Simulation summary

Crystal  Space group  Case  expt.  Functional  Remark  Result
ZrTiTe6  Pm  -  -  DFT (LDA)  -  N(E) within ~0.4 eV of EF 0.345 states/eV per atom; maximum phonon frequency at Γ (simulation cell) 250.9 1/cm
AlZr2Mg2  #139  -  -  DFT-HSE06  -  volume per atom 21.1 Å³/atom
Al5NbTi2  #47  -  -  r2SCAN+rVV10  -  ΔHf -0.45 eV/atom
Cu2AuZn5  #139  -  -  rMS-RPBEl  doubtful: it includes the strain energy of another functional's geometry  ΔHf -0.11 eV/atom
N2Te3O  #9  -  -  rVV10  -  N(E) within ~0.4 eV of EF 0.239 states/eV per atom; Hill-averaged shear modulus GH 9.15 GPa; VRH Young's modulus 24.57 GPa; VRH Poisson's ratio 0.343
AlInTe3  #11  -  -  DFT-r2SCAN  doubtful  mh* (harmonic average over directions) 0.605 m_e
rutile GeO2  P42/mnm  +1% biaxial strain in the (110) plane  unstrained GeO2 (P42/mnm): volume 9.26 Å³/atom (diffraction)  DFT-PBEsol  -  volume per atom 9.6 Å³/atom
ordered Zn1.5Cd0.5OS  #5  +3% equibiaxial strain in (001)  -  DFT-PBEsol  doubtful  static εr 11.7